Calculated properties

Compound & Symmetry & Case & Method & Remark & Result & measured \\
\hline
Hf$_{5}$Cr & Cmmm, No. 65 & - & DFT-LDA & - & average DOS within approximately ±0.2 eV of the Fermi level 1.202 states/eV per atom & - \\
FeMn$_{2}$Si$_{2}$ & Immm, No. 71 & cell parameters taken from FeTi$_{2}$Si$_{2}$ & DFT (PBEsol) & - & average DOS within approximately ±0.2 eV of the Fermi level 0.606 states/eV per atom; spin polarization near E$_{F}$ -32.86 %; Hill shear modulus 49.51 GPa; Young's modulus (Voigt–Reuss–Hill average) 123.7 GPa; max. atomic spin moment m$_{s}$ 2.921 μB; Poisson's ratio from the Hill-averaged bulk and shear moduli 0.249 & - \\
PdNiSi & P4/nmm & - & r2SCAN+rVV10 & - & average DOS within approximately ±0.2 eV of the Fermi level 0.129 states/eV per atom & - \\
PtNO2F6 & Cmmm & -0.8% uniaxial strain along [010] & rev-vdW-DF2 & - & average DOS within approximately ±0.2 eV of the Fermi level 0.707 states/eV per atom; spin polarization near E$_{F}$ -71.46 %; max. atomic spin moment m$_{s}$ 0.454 μB; E(ε) − E(0) 0.187 meV/atom; uniaxial stress (tension positive) -0.288 GPa & - \\
LuCoGa$_{5}$ & P4/mmm, No. 123 & - & WC & - & average DOS within approximately ±0.2 eV of the Fermi level 0.278 states/eV per atom & - \\
La2Ni3ZnSb4 & P-4m2 & -1% uniaxial strain along [110] & AM05 & doubtful: the average over energy may be far from the value at the Fermi level itself, and can even change the other way & average DOS within approximately ±0.2 eV of the Fermi level 0.396 states/eV per atom & - \\
C15 NbCr2 & Fd-3m & at 4.5 GPa & mBEEF & - & average DOS within approximately ±0.2 eV of the Fermi level 1.068 states/eV per atom & - \\
PdTlSe & C2/m, No. 12 & - & r2SCAN meta-GGA & - & average DOS within approximately ±0.2 eV of the Fermi level 0.098 states/eV per atom & - \\
dicobalt boride & I4/mcm, No. 140 & +2.4% equibiaxial strain in (001), other strain components zero & HSE06 hybrid DFT & - & average DOS within approximately ±0.2 eV of the Fermi level 0.274 states/eV per atom; spin polarization near E$_{F}$ -12.18 %; max. atomic spin moment m$_{s}$ 1.786 μB & unstrained Co2B (I4/mcm): ordered moment 0.81 μB (single crystal, for Co, magnetometry) \\
Hf5Te4 & I4/m & +3% shear strain between [001] and [100] & MS1 & - & average DOS within approximately ±0.2 eV of the Fermi level 0.537 states/eV per atom & - \\
CaCuFeGe$_{2}$ & I$\bar{4}$m2, No. 119 & (001) in-plane biaxial strain of -1.2% & optB88-vdW & not the ground state & average DOS within approximately ±0.2 eV of the Fermi level 0.729 states/eV per atom; spin polarization near E$_{F}$ -26.64 %; max. atomic spin moment m$_{s}$ 1.795 μB & - \\
lanthanum diarsenide & Cmmm, No. 65 & - & DFT (PBEsol) & - & average DOS within approximately ±0.2 eV of the Fermi level 0.350 states/eV per atom & - \\